First-principles data

crystal, symmetry, system, functional, remark, result, experimental value
Fe1 Pd1, P-6m2, "(11-20)-oriented surface, 8.2 Å film", MACE-MPA-0 (machine-learned potential), -, surface energy 1.66 J/m2, -
massicot (PbO), -, "2D sheet, 4 layers", PBE+D3(BJ), -, calculated smallest direct gap 2.327 eV, "bulk PbO (P4/nmm): smallest direct gap 2.84 eV (300 K, optical absorption)"
Bi2 Sr1 Zr1, R-3m, -, DFT-PBEsol, -, lowest optical phonon at the zone centre (negative if imaginary) 85.55 cm⁻¹, -
Ge1 Ni1 Pd1 Si1, Pm, -, LDA (VWN), doubtful: it includes the strain energy of another functional's geometry, energy of mixing from Ni2GeSi and Pd2GeSi in the Pmc21 structure 46.41 meV/atom, -
Bi2 Ge1 Sb2 Sn1 Te8, -, 2D sheet, DFT-PBEsol, doubtful: it includes the strain energy of another functional's geometry, energy of mixing from SnBiSbTe4 and GeBiSbTe4 as such sheets 3.171 meV/atom, -
Al1 As3 Ga5 P3, Pm, "neutral F at an interstitial site, 24-atom cell, from the pure elements", DFT-PBE, doubtful: it includes the strain energy of another functional's geometry, formation energy -2.07 eV, -
Al1 Cu1, R-3m, "Fe-on-Al substitution, 1 in 16", MACE-MPA-0 (machine-learned potential), -, substitution energy 0.14 eV, -
Sc2InN3, Immm, under +2.4% of biaxial strain in the (001) plane ({110} on the underlying cubic axes), DFT (r2SCAN), -, calculated widest gap near the Fermi level 1.577 eV; calculated gap between filled and empty levels 1.577 eV, -
Co, Fm-3m, -, SevenNet-l3i5 (machine-learned potential), -, volume 10.9 Å³/atom, volume 11.13 Å³/atom (diffraction)
Rh1 Ru1, R-3m, -, DFT-PBE, -, density of states within about 0.2 eV of the Fermi level 0.986 states/eV per atom; mean Fermi velocity 6.241 10⁵ m/s, -
β-MoB, Cmcm, "(001) surface, 9.2 Å film", DFT-PBE, doubtful: it includes the strain energy of another functional's geometry, surface energy 3.46 J/m2, -
Ga1 In2 N3, P3m1, "Zn-on-Ga substitution (site 1 of 2), 1 in 6", PET-OMat-S (machine-learned potential), -, substitution energy 1.43 eV, -
wurtzite GaP, P63mc, "(10-10)-oriented surface, 10.1 Å film", HSE06@PBE, -, ionization potential 5.69 eV, GaP (F-43m): ionisation energy 6 eV (approximate)
Ge1 O4 Sn1, I-4m2, "(100)-oriented surface, 5.8 Å film", DFT (r2SCAN), -, surface energy 0.99 J/m2, -
Ge1 N2 Zn1, P21/c, "(010)-oriented surface, 15.9 Å film", RPBE, -, electron affinity 3.95 eV, -
Ge1 Se6 Sn2, C2/m, -, PBE+D3(BJ), -, lattice constant a 13.66 Å; lattice constant b 3.767 Å; lattice constant c 8.877 Å, -
Cd1 In2, C2/m, -, DFT-PBEsol, -, lowest optical phonon at the zone centre (negative if imaginary) 29.80 cm⁻¹, -
Au1 Nb3, Pm-3n, "Cu-on-Au substitution, 1 in 8", AM05, doubtful: it includes the strain energy of another functional's geometry, substitution energy 0.76 eV, -
BaScO2I, C2/c, "S substituting for I, 1 in 6", DFT-PBEsol, -, calculated widest gap near the Fermi level 2.407 eV; calculated gap between filled and empty levels 0.110 eV, -
Ta1 Te4 W1, -, 2D sheet, DFT (r2SCAN), -, mean distance to the nearest neighbour 2.745 Å; height between the outermost atoms 3.752 Å; lattice constant a 3.632 Å; lattice constant b 6.284 Å; mean distance from Te to its 3 nearest neighbours 2.770 Å, -
Cu1 Li2 O2, Immm, "(010)-oriented surface, 5.5 Å film", DFT-PBEsol, -, surface energy 0.70 J/m2, -
Ni1 Pd1 Si2, P21/m, "(010)-oriented surface, 5.1 Å film", DFT-PBE, -, density of states within about 0.2 eV of the Fermi level 0.368 states/eV per atom, -
Mg1 Te4 Zn3, P63mc, -, DFT-PBEsol, doubtful: it includes the strain energy of another functional's geometry, formation energy -0.48 eV/atom, -
Hf1 O8 Zr3, Amm2, "Ti-on-Zr substitution (site 2 of 2), 1 in 6", PET-OMat-S (machine-learned potential), -, substitution energy 1.44 eV, -